r²SCAN gives YTiPd [No. 129] a calculated band gap of 0.00 eV.
DD-RSH-CAM with spin-orbit coupling predicts that ordered InTe0.5Se0.5 [No. 160] has a calculated band gap of 0.94 eV.
G0W0 with spin-orbit coupling predicts that ordered Mg0.5Cd0.5Se0.5S0.5 [No. 156] has a calculated band gap of 2.83 eV.
TASK predicts that I-copper tungsten sulfide has a calculated band gap of 1.93 eV. Experimentally, it has a band gap of 2.1 eV (powder, diffuse reflectance).
HSE06 predicts that AgCu2PS4 [No. 121] has a calculated band gap of 2.54 eV.
HSE06 gives AgCuCdSiSe4 [No. 7] a calculated band gap of 1.46 eV.
DD-RSH-CAM with spin-orbit coupling predicts that cadmium tin phosphide chalcopyrite has a calculated band gap of 1.16 eV. When it is measured, the band gap is 1.17 eV (chalcopyrite, direct, lowest interband transition A).
r²SCAN predicts that CaCdSeS [No. 156] has a calculated band gap of 1.24 eV.